Simulation summary

Formula & Symmetry & measured & Method & Remark & Result \\
\hline
tetragonal YBiV$_2$O$_8$ & I-4m2 & Bi0.5Y0.5VO4 (alloy, I41/amd): band gap = 2.7 eV (diffuse reflectance onset) & r2SCAN + SOC & - & r2SCAN band gap with spin-orbit coupling 3.00 eV \\
Y2TeSeS & C2/m & - & r2SCAN+rVV10 & - & selenium 4p band centre (filled states only, valence band top at zero) -2.37 eV; occupation n_3p per S atom 4.8; sulfur 3p band centre (filled states only, valence band top at zero) -2.65 eV \\
Sr3PdSn3 & C2/m & - & r2SCAN & - & average Bader volume per Sr atom 21.5 Å3; average Bader volume per Pd atom 28.6 Å3; average Bader volume per Sn atom 40.4 Å3 \\
triclinic C$_{16}$H$_{26}$O$_2$S$_2$ & P-1 & - & r2SCAN+rVV10 & - & closest C–H contact distance 1.09 Å; distance between nearest carbon atoms 1.39 Å; closest O–S contact distance 1.50 Å \\
tetragonal VWRu & P4/nmm & - & r2SCAN & - & 450 nm reflectance 62 %; 550 nm reflectance 64 %; 633 nm reflectance 66 %; 650 nm reflectance 67 % \\
monoclinic BaLa$_2$WO$_7$ & P2$_1$/c & - & r2SCAN & - & ΔE(VB1–VB2) 0.00 eV \\
triclinic Ag$_6$SeSF$_2$ & P1 & - & GW (G₀W₀@r2SCAN) & - & calculated smallest valence-to-conduction band separation at the same k-point 1.92 eV; quasi-particle pole strength at the valence band top 0.75; quasi-particle pole strength at the conduction band bottom 0.77; calculated band gap in the presence of spin-orbit coupling 1.32 eV; calculated spin-orbit-corrected direct band-gap energy 1.88 eV \\
tetragonal Ag$_9$ZnIn$_2$ & P4/mmm & - & r2SCAN & metallic, and in good metals electrons carry most of the heat & electronic thermal conductivity κ$_e$ at 300 K estimated using the Wiedemann-Franz law 110 W/mK; bulk-to-shear modulus ratio 4.03; longitudinal acoustic velocity 3.59 km s⁻¹; shear-wave speed c$_s$ 1.55 km s⁻¹; mean acoustic wave velocity 1.75 km s⁻¹; Debye temperature T$_D$ 200 K; minimum lattice thermal conductivity κ$_{min}$ 0.55 W/mK \\